Simulation summary

tetragonal barium bismuth oxide (Ba$_{5}$Bi$_{2}$O$_{2}$) (P4/mmm, no. 123), (112)-oriented surface; r²SCAN+rVV10; surface energy: 0.59 J/m²
tetragonal lithium magnesium hafnium oxide (Li$_{2}$MgHfO$_{4}$) (I$\bar{4}$m2, no. 119); r2SCAN; net magnetic moment: 0.00 μB per atom
orthorhombic scandium cobalt silicide (Sc$_{3}$Co$_{2}$Si$_{3}$) (Cmcm, no. 63); PBEsol+DMFT at 600 K with a fixed double counting, paramagnetic; paramagnet's gap by DMFT: 0.0 eV; mass enhancement by DMFT: 1.22; electronic heat capacity coefficient γ by DMFT, per formula unit: 16.1 mJ/(mol K²); largest instantaneous local moment along one axis by DMFT: 1.39 μB; paramagnet's largest lasting local moment along one axis by DMFT: 0.19 μB
monoclinic sodium silicide (NaSi) (C2/c, no. 15); r2SCAN; volume: 23.4 Å³ per atom [experiment: volume = 24.23 Å³/atom (293 K, diffraction)]